* barium aluminum borate difluoride (P6_3/m): r2SCAN+rVV10 E_form -3.50 eV/atom
* YCu2P2 (P-3m1): r2SCAN energy released in the reaction with solid sulfur 1.61 eV per S atom, first-step sulfur uptake by weight of starting material 17.3 %
* rubidium strontium fluoride (R3c): HSE06 theoretical smallest valence-to-conduction band separation at the same k-point 8.32 eV, theoretical electronic band gap E_g with SOC included 8.26 eV
* MnFe3Co4 (Im-3m), compare: elements: PBEsol GGA-PBEsol atomic volume 11.07 Å³/atom, PBEsol formation enthalpy ΔH_f at 0 K 0.001 eV/atom, PBEsol max. site moment 2.88 Bohr magnetons
* Cu3Ta (Fm-3m): r2SCAN E_form 0.11 eV/atom
* SnMgGd (I4/mmm): r2SCAN volume per atom 26.0 Å³/atom
* RbGe3As3 (Pnma): r2SCAN E_form -0.26 eV/atom
* K4CdP2 (R-3m): HSE06 theoretical electronic band gap 1.47 eV
* BiAg3Te4 (C2/m): r2SCAN+rVV10 volume per atom 27.2 Å³/atom
* Rh4CaSi3 (P4/mmm): r2SCAN shear modulus G 71.3 GPa, tensile modulus 185 GPa
* In3PdBa (Cmcm): r2SCAN magnetization M 0.00 μ_B/atom
* Ti2N2F (I4/mmm): linear response in r2SCAN electron-phonon mass enhancement parameter λ at the r2SCAN level 0.61
* VLiRb2S4 (Fddd): r2SCAN volume per atom 28.2 Å³/atom; vs experimental value: volume = 27.53 Å³/atom (diffraction)
* GaZnMn2 (P4/mmm): revTPSS density 7.94 g/cc, D(E_F) 0.50 per eV per atom
* AlNaSiO4 (P2_1/m): r2SCAN volume per atom 10.4 Å³/atom; vs experimental value: AlNaSiO4 (P32): volume = 13.44 Å³/atom (300 K, diffraction)
* InZr2C MAX phase: r2SCAN volume per atom 18.4 Å³/atom